compound; space group; case; functional; remark; result; experimental value
In₄YSc₃N₈; P3m1, No. 156; -; HSE06; -; computed direct gap E_g,dir 1.950 eV; -
BaSrHfSnO6; F-43m; -; LDA; doubtful; hole effective mass (harmonic mean over directions) 1.149 m_0; -
perovskite RbMnF3; Pm-3m; +2.4% biaxial strain in the (001) plane; r2SCAN; -; magnetic moment per atom 0.00 μB per atom; -
CsAlOS; Pmm2, No. 25; -; MACE-MPA-0 (machine-learned potential); -; mean atomic volume 22.9 Å³/atom; -
CrMo3O12; Pm; +1% uniaxial strain along [010]; rVV10; -; computed direct gap E_g,dir 1.348 eV; -
WMoO₆; P4mm, No. 99; -; MACE-MPA-0 (machine-learned potential); -; mean atomic volume 14.6 Å³/atom; -
NaTlZn₂F₆; Pmm2, No. 25; 7.5 GPa; PBE; -; mean atomic volume 12.9 Å³/atom; -
Mg₃ZnSe₄; P3m1, No. 156; -; PBEsol; -; electron band mass 0.16 m_0; -
SnSiC₂; P3m1, No. 156; -; PET-MAD-S 1.6 (machine-learned potential); -; "C44 101.0 GPa; Voigt-Reuss-Hill Poisson ratio ν_VRH 0.216; Vickers hardness H_V from an empirical formula 18.36 GPa; polycrystalline longitudinal sound velocity 7.895 km s⁻¹; shear sound speed (polycrystalline) 4.750 km s⁻¹; elastic Debye temperature θ_D 662.4 K"; -
ZrAgZnC2; I-4m2; -; r2SCAN; -; mean atomic volume 18.9 Å³/atom; -
tetragonal rutile SnO₂; -; under biaxial strain of +2% in the (110) plane, other dimensions fixed; AM05; -; "E_strain 15.11 meV/atom; ⟨σ_∥⟩ (tension positive) 9.799 GPa"; -
LiLaHfZrO6; I-4; -; MACE-MPA-0 (machine-learned potential); without LO-TO splitting; top zone-centre optical mode 782 cm-1; -
α-LiAlO2; R-3m; -1% biaxial strain in the (0001) plane; PBE; without LO-TO splitting; top zone-centre optical mode 716 cm-1; -
SrNb₂C₂; P2/m, No. 10; -1% (001) biaxial strain; PBEsol; -; "D(E) averaged from about 0.2 eV below to about 0.2 eV above E_F 0.618 states/eV per atom; E_strain 2.043 meV/atom; ⟨σ_∥⟩ (tension positive) -1.706 GPa"; -
CsCl-type MgAu; -; -3% (111) biaxial strain; PBE; -; mean atomic volume 17.3 Å³/atom; unstrained MgAu (Pm-3m): volume = 17.48 Å³/atom (diffraction)
CaCdHg₆S₈; P4̄2m, No. 111; 4 GPa; PBEsol; -; electron band mass 0.06 m_0; -
SnGeSSe; Pm, No. 6; under biaxial strain of +3% in the (001) plane, other dimensions fixed; rVV10; -; computed direct gap E_g,dir 0.981 eV; -
Cd₆S₃Se₂Te; Cm, No. 8; [100] axis strained by +1%, remaining dimensions unchanged; LDA; -; "mean NN distance 2.550 angstrom; minimum first-shell distance around Cd 2.496 angstrom; longest Cd bond length in the first coordination shell 2.762 angstrom"; -
InGaN₂; P4̄m2, No. 115; -; PBE; -; mean atomic volume 14.0 Å³/atom; -
GeWO₅; I4mm, No. 107; -; PBEsol; without LO-TO splitting; top zone-centre optical mode 1048 cm-1; -
YScGa₂N₄; Cm, No. 8; -; PET-OMAD-S (machine-learned potential); without LO-TO splitting; top zone-centre optical mode 636 cm-1; -
wurtzite BN; -; -; LDA; -; computed direct gap E_g,dir 8.289 eV; BN (hexagonal (h-BN), P63/mmc): smallest direct gap = 6.45 eV (film, doped, 300 K, photocurrent excitation spectroscopy)
SnGePCl; -; 2D slab, biaxial in-plane strain ε = +1.5%; LAK; -; electron band mass 0.27 m_0; -
Al₂NP; P4̄m2, No. 115; +1.6% (110) biaxial strain; PBE; -; "cell parameter a 3.505 angstrom; cell parameter along the c axis 4.994 angstrom; density 2.679 g/cm3; mean NN distance 2.087 angstrom; minimum first-shell distance around N 2.011 angstrom; longest N bond length in the first coordination shell 2.011 angstrom"; -